LDA predicts that AlGaO12Sc2W2 (space group P-3) (remark: doubtful: it includes the strain energy of another functional's geometry) has a ΔEf of -2.9 eV per atom.

HSE06 gives Ga3BNP3 (space group Amm2) a calculated smallest valence-to-conduction band gap at the same k-point of 0.549 eV.

PBEsol predicts that Br3ClKPdTl (space group Pm) has an electron effective mass m* of 0.75 m0.

mBJ gives CdI2-type silicon disulfide (space group P-3m1) a calculated VBM–CBM gap of 2.3 eV.

r²SCAN gives AsB2P (space group P-4m2) (-2.4% uniaxial strain along [100]) a cell volume per atom of 12 Å³/atom.

PBEsol gives N6NbTa5 (space group P-6) a ρ(300 K) of 13 μΩ cm.

r²SCAN predicts that Ru3Ti4W (space group P4/mmm) has a ΔEf of -0.6 eV per atom.

r²SCAN gives C4Hf3Ti (space group Pm-3m) a DOS near EF (about ±0.2 eV) of 0.113 states/eV per atom.

PBEsol gives Ge3STe2 (space group Cm) a cell volume per atom of 24 Å³/atom.

PBEsol predicts that AlF5Mn (space group Immm) (+2.4% biaxial strain in the (100) plane) (remark: without LO-TO splitting) has a highest optical phonon frequency at Γ of 705 cm^-1.

WC gives GaSb (space group R-3m) a DOS near EF (about ±0.2 eV) of 0.050 states/eV per atom.

HSE06 gives Cu2V (space group Immm) a cell volume per atom of 12 Å³/atom.

HSE06+D3(BJ) predicts that SbN9 (space group R-3) has a lowest zone-center optical phonon frequency (negative if imaginary) of 62.56 cm^-1.

HSE06 gives CaCuGe (space group P4/nmm) a DOS near EF (about ±0.2 eV) of 0.414 states/eV per atom.

r²SCAN gives lanthanum zirconate (space group C2/m) a cell volume per atom of 18 Å³/atom. As measured, La2Zr2O7 (Fd-3m) has a volume of 14.26 Å³/atom (diffraction).

HSE06 predicts that B2Ni2Zr (space group I4/mmm) has a DOS near EF (about ±0.2 eV) of 0.381 states/eV per atom.

SG4 predicts that rock-salt indium phosphide (space group Fm-3m) has a cell volume per atom of 20 Å³/atom. Experiment gives InP (F-43m) a volume of 25.41 Å³/atom (diffraction).

HSE06+D3(BJ) gives TaWMo2S8 (space group P3m1) (on the lattice of TaWV2S8) a DOS near EF (about ±0.4 eV) of 0.147 states/eV per atom.

r²SCAN predicts that Ti2CrFe (space group Fm-3m) (remark: doubtful; without LO-TO splitting) has a highest optical phonon frequency at Γ of 248 cm^-1.

PBEsol gives Li3MoO3F3 (space group R3) (+2% biaxial strain in the (0001) plane, other dimensions held) (remark: without LO-TO splitting) a highest optical phonon frequency at Γ of 907 cm^-1.

PBEsol gives B2Ba2CaO2Se4 (space group P-1) a mass per unit volume of 4.543 g/cm3, a mean nearest-neighbor separation of 1.917 Å, a length of lattice vector a of 6.370 Å, a b of 6.406 Å, a lattice constant c of 6.655 Å and a mean distance between the O site and its first-shell neighbors of 1.322 Å.

PBEsol predicts that Cs3CuF6 (space group P-1) (at 4 GPa) (remark: without LO-TO splitting) has a highest optical phonon frequency at Γ of 503 cm^-1.

SCAN predicts that C6MoSi4Ti (space group Pmm2) (remark: doubtful: it includes the strain energy of another functional's geometry) has a ΔEf of -0.1 eV per atom.

BEEF-vdW predicts that AsMg2P7 (space group P1) has a calculated VBM–CBM gap of 0.6 eV.

r²SCAN predicts that MoSi2V5 (space group P-4m2) (remark: doubtful) has a phonon-limited in-plane resistivity ρab at room temperature of 169.4 μΩ cm, a phonon-limited resistivity along the c axis at room temperature of 229.8 μΩ cm, an electron-phonon interaction constant lambda of 1.404 and an electron mean free path (EMFP) at room temperature of 0.866 nm.

r²SCAN gives Cs2SnCl2Br2 (space group I4/mmm) a mass per unit volume of 3.638 g/cm3, a mean nearest-neighbor separation of 3.073 Å, a length of lattice vector a of 5.569 Å, a lattice constant c of 18.11 Å and an average nearest-neighbor distance at the 6-coordinate Sn site of 2.845 Å.

HSE06+D3 gives I8Li2ScY (space group C2/m) a mass per unit volume of 4.352 g/cm3, a mean nearest-neighbor separation of 2.913 Å, a length of lattice vector a of 14.67 Å, a b of 8.498 Å, a lattice constant c of 8.721 Å and a conventional unit-cell parameter β of 125.3 deg.

r²SCAN gives Al4CuPd3Zr4 (space group P2/m) a DOS near EF (about ±0.4 eV) of 0.654 states/eV per atom, a spin polarisation of the electronic states near the Fermi level of 13.26 %, a maximum phonon frequency at Γ (simulation cell) of 430.5 cm^-1 and a highest spin moment of any atom of 0.678 Bohr magnetons.

r²SCAN predicts that C3La4 (space group I-43d) has a mass per unit volume of 6.383 g/cm3, a mean nearest-neighbor separation of 2.570 Å, a length of lattice vector a of 8.507 Å and an average nearest-neighbor distance at the 3-coordinate La site of 2.570 Å.

MS0 predicts that SrMg2Cu2 (space group Fmmm) has a cell volume per atom of 22 Å³/atom.

LDA predicts that CaInMgZn2 (space group I-4m2) (remark: doubtful: it relaxed to a cell whose proportions differ from the given one's by over 8%) has a DOS near EF (about ±0.2 eV) of 0.508 states/eV per atom, a stiffness matrix element C11 of 58.03 GPa, a stiffness matrix element C12 of 69.60 GPa, a stiffness matrix element C13 of 47.29 GPa, a stiffness matrix element C33 of 92.25 GPa and a stiffness matrix element C44 of 34.61 GPa.

LDA gives Ag4TiTe4 (space group I-42m) a calculated VBM–CBM gap of 0.9 eV.